Simulation summary

LAK gives BaMgGe [P4/nmm] a ΔHf of -0.53 eV/atom.

r2SCAN predicts that Mg2Hf5Zr3Zn2 [Imm2] has a K0 of 87 GPa.

MN15 predicts that GaAl3N4 [R-3m] ((0001) biaxial strain, ε∥ = -3%, ε⊥ = 0) has a theoretical lowest direct bandgap of 8.052 eV. Experimentally, Al0.75Ga0.25N (alloy, wurtzite, P63mc) has a band gap of 5.25 eV (film, 300 K, deep-UV photoluminescence).

rVV10 gives ZrSeTe [P-3m1] (remark: without LO-TO splitting) a highest Γ-point phonon frequency of 232 cm^-1.

HSE06 predicts that TaMoN [P4/nmm] has an average volume per atom of 12.2 Å³ per atom. Experiment gives it a volume of 12.34 Å³/atom (diffraction).

PET-OMAD-S (machine-learned potential) gives BaCaAu2Ag2 [P-3m1] a frequency of the lowest Γ-point optical mode (negative values denote imaginary frequencies) of 50.66 cm^-1.

PBEsol predicts that GaAlP2 [Pmm2] has an average volume per atom of 20.3 Å³ per atom.

r²SCAN+D3(BJ) gives Rb2SnTeO6 [R3] (keeping the K2SnTeO6 lattice) an average electronic part of the relative permittivity of 3.137, a static refractive index n(0) averaged over directions of 1.771 and a birefringence n∥ − n⊥ relative to the optic axis of -0.126.

PBEsol predicts that V4Rh [C2/m] has a theoretical VBM–CBM gap of 0.00 eV.

r2SCAN gives Ga4N3P [I-42m] a theoretical lowest direct bandgap of 1.108 eV.

r²SCAN+SOC gives PtAg [Pmmn] a N(E) within ~0.2 eV of EF of 0.393 states/eV per atom and a mean Fermi velocity ⟨vF⟩ of 7.554 10⁵ m/s.

r2SCAN predicts that AuCu2VSe4 [P-42m] has a theoretical VBM–CBM gap of 0.70 eV.

r²SCAN+D3(BJ) predicts that hexagonal Sb2Te (+1.6% [1-100] uniaxial strain) (remark: without LO-TO splitting) has a highest Γ-point phonon frequency of 174 cm^-1. Experimentally, Sb2Te (P-3m1) has a highest zone-centre phonon of 162 cm⁻¹ (film, Raman at room temperature).

PET-MAD-S 1.6+D3(BJ) (machine-learned potential) gives HfRuI4Br2 [C2/m] a ΔHf of -1.11 eV/atom.

r2SCAN gives Pb4PBiO [I4mm] (remark: without LO-TO splitting) a highest Γ-point phonon frequency of 326 cm^-1.

LDA gives RhBr3 [C2/m] (at 2 GPa) an average volume per atom of 22.9 Å³ per atom.